First-principles data

PBE run on Ni in I4/mmm finished: density ρ = 8.995 g/cm³, nearest-neighbor distance averaged over all atoms = 2.483 angstrom, cell parameter a = 2.486 angstrom, unit-cell parameter c = 3.506 angstrom, mean bond length between the Ni site and its 12 nearest neighbours = 2.484 angstrom; vs measured: Ni (cubic, Fm-3m): density = 8.9 g/cm³ (293 K)
PBE+D3(BJ) run on 2H-GaSb, pressurized to 3 GPa finished: calculated lowest direct band-gap energy E_dir = 0.302 eV; vs measured: GaSb (P63mc): band gap = 0.84 eV (nanostructure, monochromated valence EELS onset)
PET-OMAD-S (machine-learned potential) run on CuGaAsCl in I2_12_12_1 finished: bulk modulus B = 48 GPa
PBEsol run on Sr3HfMn2O9 in P4mm, ε_biax = -2.25% in the (001) plane finished: volume per atom = 11.8 Å³ per atom